Calculated properties

CaAl2ZrO6 in P4/mmm
functional: GGA-PBEsol
remark: doubtful
hole mass (harmonic mean over directions): 0.766 m_e

wurtzite CdS in P63mc, -2.4% biaxial strain in the (0001) plane
functional: GGA-PBE
strain normal to the (0001) plane: 2.118 %

K2TaBiO6 in Fm-3m
functional: HSE06@PBE
calculated band gap: 2.42 eV

BAl3N4 in P-43m
functional: LAK
volume: 9.3 Å³/atom

MgZnW2O8 in P2
functional: GGA-PBE
volume: 11.4 Å³/atom

hexagonal-diamond Ge in P63/mmc, +1.2% biaxial strain in the (0001) plane
functional: GFN1-xTB (tight binding)
energy relative to the unstrained cell: 3.076 meV/atom
mean in-plane stress, positive in tension: 1.660 GPa

Cd2SnGeO6 in R3, (0001) in-plane biaxial strain of +1.6%
functional: GGA-PBE
mean in-plane stress, positive in tension: 4.709 GPa

tantalum pentoxide in Cmmm
functional: GGA-PBE
volume: 14.1 Å³/atom
lab value: Ta2O5 (Pmmm): volume 12.73 Å³/atom (diffraction)

rhombohedral double perovskite Ba2BiTaO6, (0001) in-plane biaxial strain of +2%
functional: LDA
calculated band gap: 2.44 eV
lab value: Ba2BiTaO6 (R-3): band gap 3.2 eV (film, 40 nm, optical absorption)

gallium antimonide in F-43m, at the lattice parameters of InSb
functional: optB88-vdW
remark: doubtful
longitudinal speed of sound in a polycrystal: 3.128 km/s
transverse speed of sound in a polycrystal: 2.091 km/s
elastic Debye temperature: 204.5 K
lab value: unstrained GaSb (zincblende, F-43m): Debye temperature 269 K (calorimetric, low-temperature limit)

NiSe in F-43m
functional: LDA
elastic constant C44: 17.37 GPa
Poisson's ratio (Hill average): 0.447
longitudinal speed of sound in a polycrystal: 4.512 km/s
transverse speed of sound in a polycrystal: 1.399 km/s
elastic Debye temperature: 182.5 K

ordered AlSb0.75P0.25 in P-43m, under uniaxial strain of +1% in the [111] direction
functional: GGA-PBEsol
remark: doubtful
mean electronic relative permittivity: 11.47

In4TeSe2S in P3m1
functional: GW (G0W0 from PBE)
calculated band gap: 0.79 eV

Sr2ZrNbO6 in P4/mmm
functional: GGA-PBE
remark: without LO-TO splitting
highest zone-center phonon frequency: 736 cm-1

Sr2CoWS6 in Fm-3m
functional: GGA-PBE
largest spin moment on one atom: 1.191 μB

ordered Hf0.5Zr0.5Si in Pmc2_1
functional: GGA-PBE
density of states within about 0.2 eV of the Fermi level: 0.250 states/eV per atom